Calculated properties

## Cd3ZnSe4 (Cm)
PET-MAD-S 1.6 (machine-learned potential) results
volume: 27.2 Å³ per atom

## PtCuTe₂ (No. 123)
PET-OMat-S (machine-learned potential) results
volume: 21.3 Å³ per atom

## B2 ZrRh
DFT-PBE results
volume: 17.9 Å³ per atom
experiment: volume = 17.24 Å³/atom (diffraction)

## BaNi2GeIn (I4mm)
DFT-PBE results
volume: 22.3 Å³ per atom

## TiTaRuAl (No. 99)
DFT-r2SCAN results
volume: 15.9 Å³ per atom

## Pt₆GeSi₂ (No. 174), (0001) biaxial strain, ε = -1.5%
DFT-PBEsol results
volume: 14.5 Å³ per atom

## tetrataenite (NiFe)
DFT (LDA) results
volume: 10.3 Å³ per atom
experiment: volume = 11.49 Å³/atom (diffraction)

## rhombohedral Sb2Se3 (R-3m)
PET-MAD-S 1.6+D3(BJ) (machine-learned potential) results
volume: 27.1 Å³ per atom
experiment: Sb2Se3 (Pnma): volume = 27.09 Å³/atom (diffraction)